## InN (P6_3/mmc)
AM05 results
remark: doubtful: it includes the strain energy of another functional's geometry
ΔHf: 0.4 eV atom⁻¹
lab value: InN (P63mc): formation enthalpy -4.1 kcal/mol (298.15 K)

## PbSnSTe (P2/m)
DFT-PBEsol results
volume: 28 Å³ per atom

## Zr3V2S2Se8 (P3m1)
optB88-vdW results
electronic DOS in a window of about ±0.4 eV centered on the Fermi energy: 0.437 states/eV per atom
spin polarisation of the electronic states near the Fermi level: 57.66 %
largest on-site spin moment: 1.229 μ_B

## ordered Ba0.5Sr0.5TiO3 (I4mm)
rev-vdW-DF2 results
remark: doubtful
hole eff. mass (directional harmonic avg.): 1.208 m0

## K3Bi (Fm-3m), under an applied pressure of 2 GPa
DFT-r2SCAN results
volume: 35 Å³ per atom
lab value: K3Bi (P63/mmc) at ambient pressure: volume 45.17 Å³/atom (diffraction)

## ordered Sc0.5Al0.5N (P-6m2)
DFT-PBE results
hole eff. mass (directional harmonic avg.): 0.379 m0

## HfNbC2 (P4/mmm), +1.6% equibiaxial strain in (100)
DFT-PBE results
unit cell dimension c: 4.626 Å
crystal density: 10.11 g/cm³
average nearest-neighbor distance: 2.291 Å
d_min(C–first shell): 2.291 Å
longest center-to-vertex distance in the C coordination polyhedron: 2.313 Å
lattice strain perpendicular to the (100) planes: -0.818 %

## ordered Mg0.5Cd0.5S (P3m1), under uniaxial strain of -1% in the [11-20] direction
PBE0@PBE results
theoretical bandgap energy: 3.7 eV

## Si3C2 (Cm), under uniaxial strain of +0.8% in the [010] direction
GFN1-xTB (tight binding) results
volume: 13 Å³ per atom

## beta-Ag2Te, -1.5% equibiaxial strain in (001)
DFT (LDA) results
electronic DOS in a window of about ±0.4 eV centered on the Fermi energy: 0.153 states/eV per atom

## half-Heusler TiNiSi, -1.2% equibiaxial strain in (110)
DFT-PBE results
theoretical bandgap energy: 0.7 eV

## ordered Hg0.5Zn0.5Te (P3m1)
Stillinger-Weber (force field) results
volume: 31 Å³ per atom

## GdFeCoGe2 (I-4m2)
DFT-PBEsol results
ΔHf: -0.6 eV atom⁻¹

## Ru2CoIrSi8 (R3m)
r2SCAN+rVV10 results
remark: doubtful: it includes the strain energy of another functional's geometry
ΔHf: -0.4 eV atom⁻¹

## CoNi3Si8 (Cmmm)
DFT-PBEsol results
volume: 13 Å³ per atom

## ordered K0.5Na0.5AlTe2 (I422), under uniaxial strain of +1.5% in the [001] direction
DFT-PBEsol results
volume: 30 Å³ per atom

## nantokite (CuCl)
DFT-PBE results
incompressibility: 49 GPa
lab value: bulk modulus 39.3 GPa (sphalerite)

## GaAl2P3 (Imm2)
DFT-r2SCAN results
ΔHf: -0.7 eV atom⁻¹

## ordered Hf0.75Zr0.25O2 (P-4m2), uniaxially strained by +1.5% along [100], zero transverse strain
DFT-PBE results
remark: doubtful: the differences between the cells may be largely numerical noise or rounding
me*: 1.03 m0

## CrPtTe4 (P-3m1)
DFT-PBE results
remark: doubtful: it includes the strain energy of another functional's geometry
ΔHf: -0.3 eV atom⁻¹

## ZrN (P63/mmc), -0.5% uniaxial strain along [0001]
SevenNet-0 (machine-learned potential) results
minimum optical phonon frequency ω_min at the Γ point (imaginary modes negative): 83.81 cm⁻¹

## TlAg2PS4 (I-42m), at the lattice parameters of KAg2PS4
LAK results
theoretical lowest direct band-gap energy E_dir: 2.341 eV

## SiH (P-3m1), -3% biaxial strain in the (0001) plane, other dimensions held
DFT (LDA) results
minimum optical phonon frequency ω_min at the Γ point (imaginary modes negative): 402.6 cm⁻¹

## Pb2HfTiO6 (P4/mmm)
MACE-MPA-0 (machine-learned potential) results
minimum optical phonon frequency ω_min at the Γ point (imaginary modes negative): -200.6 cm⁻¹

## Y2CuO4 (I4/mmm), at 2 GPa
DFT-PBEsol results
volume: 12 Å³ per atom

## Bi2WO6 (Aea2)
DFT-PBEsol results
theoretical bandgap energy: 2.0 eV

## EuSrS2 (P4/mmm)
DFT-r2SCAN results
remark: doubtful: it includes the strain energy of another functional's geometry
ΔHf: -2.5 eV atom⁻¹

## In4B4As3Sb5 (Pmm2), under uniaxial strain of -0.75% in the [100] direction
DFT-r2SCAN results
electronic DOS in a window of about ±0.4 eV centered on the Fermi energy: 0.151 states/eV per atom
strain energy: 0.343 meV/atom
stress along the uniaxial loading direction (positive for tension): -0.509 GPa

## Mg4Ag3Au (Im-3m), -1.5% biaxial strain in the (001) plane
DFT-r2SCAN results
remark: doubtful: the k-mesh, or the interpolation on it, may be too coarse
strain energy: 2.739 meV/atom
mean in-plane stress σ∥ (positive = tensile): -1.074 GPa

## Ta2O5 (Cm), sheared by +3% between the [100] and [010] axes
DFT (LDA) results
theoretical lowest direct band-gap energy E_dir: 2.974 eV
lab value: unstrained Ta2O5 (Amm2): band gap 4.0 eV (powder, diffuse reflectance)

## CdSnO2 (P4/nmm), under an applied pressure of 0.5 GPa
optB88-vdW results
me*: 0.59 m0

## ordered Hf0.25Ti0.75Si (Pmmm)
PET-MAD-S 1.6 (machine-learned potential) results
volume: 15 Å³ per atom